First-principles data

Task: estimate the PBEsol result for tetragonal Gd₂CuO₄ (I4/mmm) (uniaxially strained by -1.6% along [100]).
Answer: V/N 12 Å^3/atom
Experiment gives unstrained Gd2CuO4 (I4/mmm) a volume of 12.85 Å³/atom (diffraction).